First-principles data

Al5 As6 Ga1 (Cm), germanium substitutional on arsenic (GeAs) (site 2 of 6), on 1 of 18 sublattice sites; MACE-MPA-0 (machine-learned potential); substitution energy 1.40 eV
Mo1 W5 (Cmmm), (0 1 0) surface, t_film = 9.0 Å; EAM (force field); specific surface energy 2.50 J m⁻²
Ag1 Cu3 O2 (R-3m); PBEsol; hole conductivity effective mass (directional harmonic mean) 0.486 m0; G_VRH 10.64 GPa; Young's modulus (Voigt–Reuss–Hill average) 30.68 GPa; maximum zone-centre phonon frequency ω_max of the modelled cell 626.3 cm^-1; VRH Poisson's ratio 0.442; speed of sound (longitudinal, polycrystalline) 3.932 km s⁻¹
Hf1 S4 Zr1 (P2/m), sheet, 2-layer stack; HSE06@PBE; calculated minimum direct energy gap 2.004 eV
Br5 Cl3 Cs12 O2 (R32); PBEsol; heat of formation -1.73 eV atom⁻¹
Hf1 N2 Zr1 (P4/mmm); PBEsol; heat of formation -1.97 eV atom⁻¹
Hf4ZrN5 (C2/m), C substituting for N (site 3 of 3), 1 in 15; MACE-MPA-0 (machine-learned potential); substitution energy 1.05 eV
ScTaO4 (Pc); PBEsol; lattice parameter a 5.003 Å; cell parameter along the b axis 5.068 Å; cell length c 5.133 Å; density ρ 7.494 g/cm3; mean nearest-neighbor separation 1.996 Å; lattice parameter β (conventional cell) 99.30 degrees
O4 Ru1 W1 (Cmmm), (1 0 0) surface, t_film = 10.1 Å; PET-MAD-S 1.6 (machine-learned potential); specific surface energy 1.74 J m⁻²
Cl4 Hf1 (P2/c); PBE+D3(BJ); ε(0) 5.6
3R-MoTe2; r2SCAN+rVV10; lattice parameter a 3.546 Å; cell length c 21.34 Å
Ga3 In1 S2 Se1 Te1 (P3m1); PBE+D3(BJ) (remark: doubtful: the cell and its end members may not have kept one structure); In4TeSeS2–Ga4TeSeS2 mixing energy (P3m1 endmembers as reference) 3.148 meV/atom
RuCuAl4 (R-3m); rev-vdW-DF2; D(E) averaged from about 0.4 eV below to about 0.4 eV above E_F 0.392 states/eV per atom
HfNiSi, (110) film, about 10 Å thick (on the ordered crystal's own axes), with V for the outermost Hf; PBE; total magnetic moment per atom 0.14 Bohr magnetons per atom
zinc-blende GaAs (F-43m), Se substituting for As, 1 in 16; PBE; calculated largest spacing between adjacent energy levels near the Fermi level 0.260 eV; calculated energy separation between the highest filled and lowest empty states 0.000 eV [experiment: undoped GaAs (cubic, F-43m): band gap = 1.42 eV (direct)]
Co2 Sb1 (P4/nmm), (1 0 0) surface, t_film = 7.4 Å; PBEsol; calculated energy band gap 0.00 eV
Ba1 Cl1 H1, (100) film, roughly 9 angstroms thick; PBEsol; lattice parameter a 4.349 Å; cell parameter along the b axis 7.089 Å; out-of-plane distance between the outermost atoms 6.548 Å
C (R-3m); vdW-DF-C09; average volume per atom 8.7 Å³ per atom [experiment: C (Fd-3m): volume = 5.67 Å³/atom (323 K, diffraction)]
Ba1 F1 N1 Sr1 (R3m), (11-20) surface, t_film = 5.8 Å; HSE06@PBE; calculated minimum direct energy gap 1.314 eV
GaAlSb2 (Cm), (010) surface, 8.4 Å film; PBE; specific surface energy 0.38 J m⁻²
In1 N3 Sc1 Y1, (010) film, with a thickness of about 7 Å, orientation given in the ordered crystal's own axes; HSE06; calculated energy band gap 2.31 eV
Ge3 Sn1 (Pmn2_1), boron substitutional on germanium (BGe) (next to 4 Ge), doped with 8.33% boron; LDA; lattice parameter a 4.013 Å; cell parameter along the b axis 8.094 Å; cell length c 5.734 Å; average distance from the dopant site to its 4 nearest neighbors 2.122 Å; per-atom volume change ΔV/V_0 -6.417 %
In3Ga2AlP6 (P3m1); PBE0@PBE; calculated largest spacing between adjacent energy levels near the Fermi level 2.135 eV; calculated energy separation between the highest filled and lowest empty states 2.135 eV
Cd2 Mg1 O4 Zn1 (Amm2); PBE+D3(BJ); average volume per atom 14.9 Å³ per atom